First-principles data

## RbAgPd<sub>2</sub>F<sub>6</sub> (space group R32, no. 155)
r2SCAN results
ΔH<sub>f</sub>: -1.71 eV per atom

## Li<sub>3</sub>MoO<sub>3</sub>F<sub>3</sub> (space group R3, no. 146)
HSE06 results
computed VBM–CBM gap: 5.61 eV

## RhBiSb (space group P2<sub>1</sub>/c, no. 14)
r2SCAN results
magnetic moment per atom: 0.00 Bohr magnetons per atom

## Tb<sub>3</sub>TiBi<sub>5</sub> (space group Imm2, no. 44)
r2SCAN+rVV10 results
remark: 4f moments left out; the magnetic order is undecided
magnetic moment per atom: 0.19 Bohr magnetons per atom

## TaMoO<sub>4</sub> (space group P-42<sub>1</sub>m, no. 113)
a test of r2SCAN+U's magnetic order (no splitting calculated) results
mean altermagnetic spin-splitting energy calculated with the HSE06 hybrid functional: 0.000 eV

## YCuS<sub>2</sub> (space group P2<sub>1</sub>/c, no. 14)
r2SCAN+D4 results
magnetic moment per atom: 0.00 Bohr magnetons per atom

## Rb<sub>2</sub>HgNiCl<sub>6</sub> (space group Fm-3m, no. 225)
r2SCAN+rVV10 results
energy relative to the most stable decomposition products: 40 meV/atom

## FeSc<sub>2</sub>CrN<sub>4</sub> (space group Fmmm, no. 69)
HSE06+D3 results
largest atomic magnetic moment: 3.86 μ_B
μ<sub>0M</sub>: 0.00 T

## B<sub>3</sub>O<sub>4</sub>F (space group Pna2<sub>1</sub>, no. 33)
QSGW results
minimum direct band gap (QSGW): 13.76 eV

## Y8Th3Co6Cd2 (space group Cm)
r2SCAN results
largest atomic magnetic moment: 1.30 μ_B
μ<sub>0M</sub>: 0.02 T
magnitude of the spin polarization at the Fermi level: 1 %
min(E<sub>non</sub>-FM) − E<sub>FM</sub>: -22 meV per magnetic atom

## LiBi<sub>2</sub>OsO<sub>6</sub> (space group P2<sub>1</sub>/c, no. 14)
r2SCAN results
ΔH<sub>f</sub>: -1.39 eV per atom

## AgSiBO4 (space group R-3m), pair: B Si
a learned potential results
minimum energy cost of exchanging two atoms (MLIP): 1.00 eV
E(lowest other small-cell ordering) − E(this ordering) by MLIP: 14 meV/atom

## SnBr<sub>4</sub> (space group P2<sub>1</sub>/c, no. 14)
r2SCAN+rVV10 results
ΔH<sub>f</sub>: -0.74 eV per atom
expt.: formation enthalpy -94.8 kcal/mol (298 K)

## GdRu<sub>3</sub>Si<sub>2</sub> (space group P6/mmm, no. 191)
r2SCAN results
cell volume per atom: 16.1 A^3/atom

## ZrB2 (space group I41/amd)
PBE results
magnetic moment per atom: 0.00 Bohr magnetons per atom

## KN<sub>3</sub> (space group R-3m, no. 166)
HSE06 results
cell volume per atom: 20.9 A^3/atom
expt.: KN3 (I4/mcm): volume 16.62 Å³/atom (diffraction)

## ordered CaBr<sub>0.5</sub>Cl<sub>1.5</sub> (space group I2<sub>1</sub>2<sub>1</sub>2<sub>1</sub>, no. 24)
DD-r2SCANH with spin-orbit coupling results
offset of the lowest direct gap above the band gap computed with DD-r²SCANH: 0.00 eV

## Sr<sub>2</sub>Mn<sub>2</sub>PdSb<sub>4</sub> (space group P4mm, no. 99)
PBE results
theoretical density: 6.27 g cm⁻³
energy relative to the most stable decomposition products: 31 meV/atom
E<sub>coh</sub>: 3.36 eV per atom
density of states at the Fermi level: 0.48 per eV per atom

## ThCr2Si2-type LaCo2Si2 (space group I4/mmm)
PBE results
theoretical density: 6.44 g cm⁻³
energy relative to the most stable decomposition products: -55 meV/atom
E<sub>coh</sub>: 5.40 eV per atom
density of states at the Fermi level: 0.66 per eV per atom

## Fe2RuCl6 (space group R-3, No. 148)
the learned potential PET-OMATPES, at its own relaxed structure and not DFT's results
volume of the structure optimised with an ML potential alone: 21.56 A^3/atom
MLFF formation energy at the MLFF-optimized geometry: -0.899 eV per atom
energy above hull (E<sub>hull</sub>) from relaxation with only a machine learning interatomic potential: 46 meV/atom

## Rb<sub>2</sub>SnI (space group I-42m, no. 121)
r2SCAN+rVV10 results
theoretical density: 3.42 g cm⁻³
energy relative to the most stable decomposition products: 57 meV/atom
E<sub>coh</sub>: 2.64 eV per atom

## Li<sub>2</sub>CoZrO<sub>4</sub> (space group I-4m2, no. 119)
r2SCAN+U results
ΔH<sub>f</sub>: -2.57 eV per atom

## SrMnTeO<sub>6</sub> (space group P312, no. 149)
r2SCAN+rVV10 results
cell volume per atom: 13.3 A^3/atom

## EuB<sub>4</sub>O<sub>6</sub>F<sub>2</sub> (space group P-3, no. 147)
r2SCAN results
remark: the magnetic order is undecided
largest atomic magnetic moment: 6.81 μ_B
μ<sub>0M</sub>: 0.61 T
min(E<sub>non</sub>-FM) − E<sub>FM</sub>: 0.0 meV per magnetic atom